{"formula": "M'-YTaO4", "sg": "P2/c", "xc": "HSE06@PBE", "computed band gap [eV]": 5.94, "lab value": "optical gap 5.1 eV (at an unstated temperature, from absorption and luminescence, on a powder)"}
{"formula": "Zn2SnGeO6", "sg": "R3", "xc": "LAK", "computed band gap [eV]": 2.48}
{"formula": "GaAl2BSb4", "sg": "Pmm2", "xc": "GW (G₀W₀@PBE)", "computed band gap [eV]": 0.56}
{"formula": "wurtzite ZnSe", "xc": "PBE+D3(BJ)", "computed band gap [eV]": 1.27, "lab value": "band gap 2.83 eV (wurtzite)"}
{"formula": "V3Ti3Al2C4", "sg": "P3m1", "xc": "WC", "computed band gap [eV]": 0.00}
{"formula": "TaW2Mo2", "sg": "I4/mmm", "xc": "r2SCAN meta-GGA", "computed band gap [eV]": 0.00}
{"formula": "ordered CdS0.75Se0.25", "sg": "C2/m", "case": "-0.5% equibiaxial strain in (001)", "xc": "PBE+D3", "computed band gap [eV]": 0.00}
{"formula": "B2PAs", "sg": "P-4m2", "xc": "HSE06 hybrid DFT", "computed band gap [eV]": 1.81}
{"formula": "ordered CdS0.5Te0.5", "sg": "P4/mmm", "xc": "PBEsol+U", "computed band gap [eV]": 0.00}
{"formula": "Cs2GeI6", "sg": "Fm-3m", "case": "[110] axis strained uniaxially by -1.2%", "xc": "HSE06 hybrid DFT", "remark": "doubtful: the step to a band edge, which was taken from another method's bands, may not hold here", "computed band gap [eV]": 0.00}
{"formula": "BeZnS2", "sg": "R3m", "case": "+1% equibiaxial strain in (0001)", "xc": "HSE06+D3(BJ)", "computed band gap [eV]": 3.94}
{"formula": "ZnCdGeSiO6", "sg": "R3", "xc": "DFT (PBEsol)", "computed band gap [eV]": 2.44}
{"formula": "Ru2HgSi", "sg": "P4/mmm", "case": "-1.2% uniaxial strain along [110]", "xc": "DFT (PBEsol)", "computed band gap [eV]": 0.00}
{"formula": "SrLi4CTe", "sg": "R3m", "case": "pressure: 9 GPa", "xc": "revPBE", "remark": "doubtful: the gap is so narrow that the bands may be crossed or inverted", "computed band gap [eV]": 0.09}
{"formula": "LaLuO3", "sg": "P3m1", "xc": "r2SCAN meta-GGA", "computed band gap [eV]": 4.63, "lab value": "LaLuO3 (perovskite, Pnma): optical gap 5.6 eV"}
{"formula": "rock-salt InN", "sg": "Fm-3m", "xc": "PBE+D3", "computed band gap [eV]": 0.00, "lab value": "InN (P63mc): band gap 0.67 eV (direct)"}